Computed values

Within RPA@r²SCAN, ScSi2 (I4/mmm, no. 139) is found to have an energy relative to the Cmcm structure of 255.2 meV/atom.
beta-Li3N (P63/mmc, no. 194) (strained +4.5% in shear between [11-20] and [1-100]) was studied in r2SCAN, where its calculated smallest direct gap equals 2.639 eV.
Within r²SCANh, C4H9NO2Te (P-1) is found to have a calculated band gap of 3.54 eV.
Within LDA, PtRh3Al4 (Im-3m, no. 229) (at the lattice parameters of PtNi3Al4) is found to have a density of states within about 0.2 eV of the Fermi level of 0.484 states/eV per atom.
P2S2Se (R-3m, no. 166) was studied in PET-OMat-S+D3(BJ) (machine-learned potential), where its lowest optical phonon at the zone centre (negative if imaginary) equals -184.8 cm⁻¹.
NiAs-type PtSn (P63/mmc, no. 194) (+1.5% biaxial strain parallel to (11-20)) was studied in PBEsol, where its volume equals 20.2 Å³/atom. In experiments on unstrained PtSn (P63/mmc), the volume is 19.91 Å³/atom (diffraction).
Within N12, BaCu2TiS4 (I222, no. 23) (remark: doubtful) is found to have a mean electronic relative permittivity of 7.256 and a long-wavelength refractive index (mean over directions) of 2.694.
CsBrF6 (R-3m, no. 166) (-1.5% axial strain in the [0001] direction) was studied in r2SCAN (remark: doubtful), where its mean electron effective mass equals 1.98 m_e.